HfTiN (Cmmm)
functional: DFT (r2SCAN)
resistivity–mean free path product along the worst axis: 26.5 ×10⁻¹⁶ Ω m²

Ag2RbPS4 (I-42m, No. 121)
functional: hybrid DFT (HSE06)
calculated band gap: 2.3 eV

CrMn3Li2O8 (C2/m, No. 12)
functional: r2SCAN+U shifted to the HSE06 gap
refractive index extrapolated to infinite wavelength: 2.21
electronic dielectric constant: 4.89
589 nm refractive index: 2.32
Δn (long-wavelength limit): 0.094
birefringence at 589 nm: 0.101
direct optical absorption onset E_onset at 1 μm⁻¹: 2.61 eV

TaFeSr2O6 (P21/c, No. 14)
functional: hybrid DFT (HSE06)
calculated direct band gap: 3.67 eV
calculated band gap in the presence of spin-orbit coupling: 3.60 eV
observed: TaFeSr2O6 (alloy, Pnma): band gap = 2.08 eV (nanostructure, diffuse reflectance)